Computed values

compound, symmetry, system, measured, functional, remark, result
hexagonal La2O3, P-3m1, -, La2O3 (Ia-3): volume = 18.62 Å³/atom (diffraction), PBE+D3(BJ), -, volume per atom 16.4 Å³ per atom
Na2FeGeO4, Pmn21, -, -, PBE+U, -, volume per atom 14.2 Å³ per atom
ScFeTa2O8, Imm2, on the lattice of ScAlTa2O8, -, GGA-PBE, doubtful, electron band mass 1.82 m₀
Tl2InI3, Cmmm, at a pressure of 1.5 GPa, -, WC, -, hole effective mass mh* harmonically averaged over directions 0.244 m₀
TeMoO6, -, isolated sheet, -, GGA-PBEsol, doubtful, E_vac − E_VBM 7.98 eV
BaIn2SbP, P63mc, -, -, HSE06+D3(BJ), "doubtful: the step to a band edge, which was taken from another method's bands, may not hold here", computed band gap 0.34 eV
InTe (indium monotelluride), -, isolated sheet, -, PW91, -, computed band gap 1.38 eV
Ba2TiNbO6, P4/mmm, at a pressure of 10 GPa, -, GGA-PBEsol, -, softest optical mode frequency at q = 0 (negative if unstable) 109.5 cm⁻¹
Mo5B2Si, I4/mcm, at a pressure of 2.5 GPa, Mo5B2Si (I4/mcm) at ambient pressure: volume = 12.47 Å³/atom (diffraction), GGA-PBEsol, -, volume per atom 12.3 Å³ per atom
ordered MoSe0.5Te1.5, Pm, -, -, r²SCAN+D3(BJ), -, lattice parameter a 6.234 Å; b-axis lattice constant 3.433 Å; c-axis lattice parameter 13.79 Å; density 7.371 g/cm3; mean NN distance 2.663 Å; cell angle beta (conventional cell) 93.72 deg
YSc4N5, I4/m, "+2% biaxial strain in (110), no Poisson relaxation", -, PET-MAD-S 1.6 (machine-learned potential), -, softest optical mode frequency at q = 0 (negative if unstable) 185.2 cm⁻¹
Mg2SSe, P-4m2, "+1.6% uniaxial strain along [001], other dimensions held", -, GGA-PBEsol, -, strain energy per atom 1.193 meV/atom; uniaxial stress (tension positive) 1.015 GPa